Computed values

Task: estimate the PBEsol+SOC result for LiRuGa2 [Fm-3m].
Answer: density of states within about 0.2 eV of the Fermi level 0.409 states/eV per atom and mean Fermi velocity 7.063 10⁵ m/s

Task: estimate the PBEsol result for Cu2Cd3P10 [R3m] (-0.5% uniaxial strain along [1-100]).
Answer: computed band gap 0.8 eV

Q: What does PBEsol give for cubic FeCo [Fd-3m, #227] (remark: doubtful: it includes the strain energy of another functional's geometry)?
A: The energy of formation is 0.1 eV/atom.

Q: What does r2SCAN give for Cd4SeS3 [P-43m] (remark: without LO-TO splitting)?
A: The top optical phonon is 276 cm-1.

Task: estimate the PBE result for WPtTe4 [P-3m1].
Answer: computed band gap 0.0 eV

Task: estimate the PET-OMAD-S (machine-learned potential) result for tetragonal ZrW3GeSi7 [I4mm, #107].
Answer: shear modulus (Hill average) 134.4 GPa, Young's modulus (Hill average) 325.5 GPa, elastic constant C11 379.1 GPa, elastic constant C12 54.54 GPa, elastic constant C13 105.6 GPa and elastic constant C33 405.5 GPa

Task: estimate the PBEsol result for rhombohedral OsVNa2O6 [R-3, #148].
Answer: density 5.997 g/cm³, mean distance to the nearest neighbour 1.998 Å, lattice constant a 5.313 Å, lattice constant c 13.02 Å and mean distance from the V site to its 6 nearest neighbours 1.870 Å

Task: estimate the PET-MAD-S 1.6 (machine-learned potential) result for Sc2In3AlN6 [Pmm2].
Answer: volume 11 Å³/atom

Q: What does rev-vdW-DF2 give for tetragonal Pb3SnO4 [I4mm, #107] (+1.2% biaxial strain parallel to (001))?
A: The computed smallest direct gap is 1.756 eV.

Q: What does LDA give for tetragonal Hf2Y2O5Se2 [I4/mmm, #139] (at 4 gigapascals)?
A: The computed smallest direct gap is 1.885 eV.

Task: estimate the PBE result for perovskite VLaO3 [Pnma, #62] (under biaxial strain of +1% in the (001) plane, other dimensions fixed).
Answer: density of states within about 0.4 eV of the Fermi level 0.499 states/eV per atom, spin polarisation near the Fermi level 97.99 %, largest spin moment on one atom 1.770 μB, energy relative to the unstrained cell 2.358 meV/atom and mean in-plane stress, positive in tension 3.441 GPa
In the lab, unstrained VLaO3 (distorted perovskite, Pnma) shows an ordered moment of 1.3 μB (for V, neutron scattering).

Q: What does PBEsol give for cubic AlTa4Te4Se4 [F-43m, #216]?
A: The volume is 25 Å³/atom.

Task: estimate the SCAN result for tetragonal BeGeP2 [I-42d, #122] (+3% uniaxial strain parallel to [001]).
Answer: energy relative to the unstrained cell 6.719 meV/atom and uniaxial stress, positive in tension 4.230 GPa

Q: What does LDA give for IrCo2 [I4/mcm]?
A: The computed band gap is 0.0 eV.

Q: What does MACE-MPA-0 (machine-learned potential) give for monoclinic PtTi3Si4 [Pm, #6]?
A: The bulk modulus is 131 GPa.

Task: estimate the MACE-MPA-0 (machine-learned potential) result for hexagonal AlP [P63mc, #186] (lattice parameters set to AlAs values).
Answer: bulk modulus 59 GPa
Experiment gives unstrained AlP (F-43m) a bulk modulus of 95 GPa.

Task: estimate the PBE result for a free-standing 2D crystal of ordered ReSe1.5S0.5 (remark: doubtful).
Answer: work function 4.4 eV

Task: estimate the LDA result for orthorhombic InLiOTe [Pmm2, #25] (+1.6% biaxial strain parallel to (001)).
Answer: longest distance from O to its first shell of neighbours 2.115 Å

Q: What does MACE-MPA-0 (machine-learned potential) give for rhombohedral Co3PO4F3 [R3, #146] (remark: doubtful: it relaxed to a cell whose proportions differ from the given one's by over 8%)?
A: The lowest optical phonon at the zone centre (negative if imaginary) is 60.10 cm⁻¹.

Task: estimate the PBEsol result for hexagonal ordered Sc0.5Ga0.5N [P-6m2, #187].
Answer: energy of formation -1.1 eV/atom

Task: estimate the WC result for tetragonal Ni2Pt [I4/mmm, #139].
Answer: density of states within about 0.4 eV of the Fermi level 1.459 states/eV per atom, spin polarisation near the Fermi level -46.58 % and largest spin moment on one atom 0.663 μB

Task: estimate the PET-OMAD-S (machine-learned potential) result for tetragonal Ti2PbSrO6 [P4/mmm, #123] (-1.2% biaxial strain parallel to (001)).
Answer: energy relative to the unstrained cell 3.838 meV/atom and mean in-plane stress, positive in tension -4.411 GPa

Q: What does PBEsol give for YMnAl [P4/nmm] (on the lattice of YMnSi)?
A: The net moment is 0.7 μB/atom.

Q: What does LDA give for trigonal Cd2PI [P3m1, #156]?
A: The energy of formation is -0.3 eV/atom.

Task: estimate the SevenNet-l3i5 (machine-learned potential) result for rhombohedral NiFe [R-3m, #166].
Answer: volume 11 Å³/atom
As measured, NiFe (P4/mmm) has a volume of 11.49 Å³/atom (diffraction).

Q: What does LDA give for rhombohedral ordered AlTe0.5Se0.5 [R3m, #160]?
A: The bulk modulus is 29 GPa.

Q: What does PBE give for monoclinic HgCd3Mg2Te6 [Cm, #8] (under biaxial strain of +3% in the (100) plane, other dimensions fixed) (remark: doubtful)?
A: The energy relative to the unstrained cell is 13.43 meV/atom.

Q: What does PBE give for GeSi5 [Pm] (+3.6% shear strain between [010] and [001])?
A: The computed band gap is 0.3 eV.

Q: What does PET-OMat-S (machine-learned potential) give for B2 PdBe?
A: The volume is 11 Å³/atom.
Experimentally, PdBe (Pm-3m) has a volume of 11.13 Å³/atom (diffraction).

Q: What does PET-OMat-S (machine-learned potential) give for orthorhombic Ni3Pd2MnFe2 [Pmm2, #25] (remark: not the ground state)?
A: The volume is 13 Å³/atom.

Task: estimate the PBE result for cubic Ga2NiTa3B [Fd-3m, #227].
Answer: volume 14 Å³/atom

Q: What does PBEsol give for orthorhombic Ga2NAs [Pmn21, #31]?
A: The density of states within about 0.2 eV of the Fermi level is 0.049 states/eV per atom.